BaSbSe2F (P-1): theory against experiment

Volume
- expt.: 26.88 Å³/atom (293 K, diffraction)
- calculated, r²SCAN+rVV10: 27.06 Å³/atom